Computed values

With HSE06, we obtain for Mn2Se3 (R-3c) a maximum site-projected spin moment of 3.813 Bohr magnetons. Calculations on AuSnZr (Pnma) with TM yield an E_form of -0.56 eV per atom. Calculations on Al2LaO6Y (Imm2) with MACE-MPA-0 (machine-learned potential) yield a lowest optical-branch frequency at the BZ center (negative for an imaginary mode) of 49.93 cm^-1. Calculations on AuIn2Pt11Sc2 (I4/mmm) with r²SCAN (remark: doubtful: it includes the strain energy of another functional's geometry) yield an E_form of -0.76 eV per atom. Calculations on PSe3Te (P2_1/m) (at 6 GPa) with HSE06 (remark: doubtful) yield a D(E) averaged from about 0.2 eV below to about 0.2 eV above EF of 0.293 states/eV per atom. With LDA (VWN), we obtain for SrAuNiBiSb (P4/nmm) a calculated electronic band gap of 0.00 eV. With PBEsol, we obtain for CaSe4Sr (P4/nbm) a cell volume per atom of 25.1 Å3/atom. With PBEsol, we obtain for NaCl-type scandium monophosphide an isotropic Poisson ratio (VRH) of 0.239, a longitudinal wave velocity of the polycrystalline aggregate of 7.433 km s⁻¹, a polycrystalline transverse sound velocity of 4.350 km s⁻¹ and a Debye temperature ΘD from the average sound velocity of 546.7 K. Calculations on AsCs2PZn2 (P-6m2) with r²SCAN0 yield an onset energy of strong light absorption (abs. coeff. 10/μm) of 2.693 eV, a R at 589 nm of 23.44 %, an index of refraction n for 589 nm light of 2.875, an optical constant k at λ = 589 nm of 0.070, an index of refraction n for 193 nm light of 1.878 and an optical constant k at λ = 193 nm of 1.847. With optB88-vdW, we obtain for IrMnRhV (Pmmm) (+4.5% biaxial strain in the (001) plane, other dimensions held) (remark: doubtful) a magnetic moment of 0.43 μB/atom. With r²SCAN, we obtain for FIRb (I4/mmm) (on the lattice of CsIF) a mean nearest-neighbor separation of 2.709 Å and a ⟨d⟩ from the Rb site to its 5 NNs of 3.049 Å. Calculations on Cu2Mg3PtY3 (P-62m) (at 2 GPa) with HSE06 yield a calculated electronic band gap of 0.00 eV. In the lab, unstrained FeAl (Pm-3m) shows a volume of 12.32 Å³/atom (diffraction). Calculations on FeAl (Pm-3m) (-1% uniaxial strain along [110]) with MEAM (force field) yield a cell volume per atom of 12.4 Å3/atom. Calculations on HgSe2Te2Zn3 (R3m) with MACE-MPA-0 (machine-learned potential) yield a lowest optical-branch frequency at the BZ center (negative for an imaginary mode) of 25.10 cm^-1. With HSE06, we obtain for HgS4Te2Zn5 (R3) a calculated electronic band gap of 1.63 eV. With RS-DDH, we obtain for C14H14N4O4 (P-1) (at 2 GPa) a calculated minimum vertical band gap of 4.271 eV.